Computed values

PET-MAD-S 1.6 (machine-learned potential) gives LiMg2Ga in Fm-3m a volume of 18.0 Å³/atom. Measurements on it find a volume of 17.72 Å³/atom (diffraction).
PET-OMat-S (machine-learned potential) gives AlGa4B3N4As4 in No. 156 a shear modulus (Hill average) of 74.64 GPa, a Young's modulus (Hill average) of 184.7 GPa, an elastic constant C11 of 225.9 GPa, an elastic constant C12 of 65.73 GPa, an elastic constant C13 of 44.02 GPa and an elastic constant C33 of 298.3 GPa.
rev-vdW-DF2 gives a sheet of Fe2SSe in P4mm (2 layers) (remark: doubtful) a mean distance to the nearest neighbour of 2.193 Å, a height between the outermost atoms of 7.864 Å and a mean spacing of the layers of 5.250 Å.
MACE-MPA-0 (machine-learned potential) gives L10 FeNi(101) (12.1 Å thin film) a surface energy of 2.27 J/m2.
PBEsol predicts that lead on the titanium site (next to 2 C and 4 N) in Ti2CN in No. 59 (25% Pb doping) has a density of states within about 0.4 eV of the Fermi level of 0.398 states/eV per atom.
PET-OMat-S (machine-learned potential) predicts that HgSc3NaSb2As2 in No. 35 has a shear modulus (Hill average) of 10.64 GPa, a Young's modulus (Hill average) of 29.33 GPa, a highest zone-centre vibration of the computed cell of 273.6 cm⁻¹ and an energy of mixing from NaSc3HgSb4 and NaSc3HgAs4 in the P-43m structure of -2.373 meV/atom.
PBE gives hexagonal palladium monotelluride a volume of 22.0 Å³/atom. Experiment gives PdTe (P63/mmc) a volume of 21.17 Å³/atom (diffraction).
HSE06 gives a neutral Hf interstitial in HfAsI in P3m1 (under -1% of biaxial strain in the (0001) plane (on the ordered crystal's own axes), 27-atom cell) a largest spin moment on one atom of 0.174 μB.